Within hybrid DFT (HSE06), LiYPdSi (F-43m) is found to have a cell volume per atom of 17 Å³/atom.
ordered Mo₀.₇₅W₀.₂₅O₃ (Cm) (at 4 GPa) was studied in DFT (r2SCAN), where its cell volume per atom equals 14 Å³/atom.
SrLaIr (Cmcm) was studied in DFT (LDA), where its cell volume per atom equals 31 Å³/atom.
TaB2F8 (C2/m) was studied in hybrid DFT (HSE06) (remark: doubtful: it includes the strain energy of another functional's geometry), where its E_f equals -2.4 eV/atom.
Within HSE06+BSE, InPSSe₃ (P1) is found to have a n at 589 nm including e–h interaction of 2.873.
Within DFT-PBEsol, Hg₂CdS₂Se (R3m) is found to have a Hill-averaged shear modulus G_H of 15.43 GPa, a Hill-averaged Young's modulus of 42.46 GPa, a C11 of 80.20 GPa, a C12 of 49.22 GPa, a C13 of 40.63 GPa and a C33 of 89.67 GPa.
Within DFT (r2SCAN), Ru₂SrBGe₂ (P4/mmm) is found to have an E_f of -0.5 eV/atom.
Hf₂N₂Se (Immm) (cell parameters taken from Hf₂N₂S) was studied in hybrid DFT (HSE06), where its calculated band gap equals 2.9 eV.
ordered La₃Zn₁.₅Cd₀.₅ (Amm2) was studied in DFT (r2SCAN), where its crystallographic density D_x equals 6.421 g cm⁻³, its avg. NN distance r_NN equals 3.238 Å, its a equals 5.449 Å, its b-axis lattice constant equals 5.449 Å, its c equals 19.89 Å and its mean nearest-neighbour (NN) distance of zinc for a coordination number of 8 equals 3.256 Å.
ZnN6 (P21/c) was studied in PET-MAD-S 1.6+D3(BJ) (machine-learned potential) (remark: without LO-TO splitting), where its highest-frequency Γ mode without LO–TO splitting equals 2255 cm^-1.
SrIn2O4 (Pnma) (-1.6% biaxial strain in the (001) plane) was studied in hybrid DFT (HSE06), where its calculated band gap equals 3.6 eV. Experiment gives unstrained SrIn2O4 (orthorhombic, Pnma) a band gap of 3.67 eV (powder, diffuse reflectance).
Within DFT-PBEsol, AlIn₅P₄Sb₂ (P3m1) (+1.5% axial strain in the [11̄00] direction) is found to have a strain energy of 1.404 meV/atom and a uniaxial normal stress (compression negative) of 1.089 GPa.
Within PBEsol+SOC, wolframite-type NiMoO4 (P2/c) (remark: not the ground state) is found to have a net magnetic moment μ of 0.3 Bohr magnetons per atom.
ZnIn2O2Se2 (C2) was studied in SevenNet-0 (machine-learned potential), where its Hill-averaged shear modulus G_H equals 13.63 GPa, its Hill-averaged Young's modulus equals 37.32 GPa, its Poisson's ratio ν_H in the Hill approximation equals 0.369, its isotropic aggregate V_P equals 3.616 km/s, its polycrystalline transverse sound velocity equals 1.646 km/s and its θ_D from the mean sound velocity equals 194.6 K.
Within DFT-PBEsol, VFeO3 (R3) is found to have a lowest zone-center optical phonon frequency (negative if imaginary) of 121.0 cm^-1.
CuAl2Ga3O8 (R3m) was studied in DFT (LDA), where its DOS near E_F (about ±0.4 eV) equals 0.459 states/eV per atom.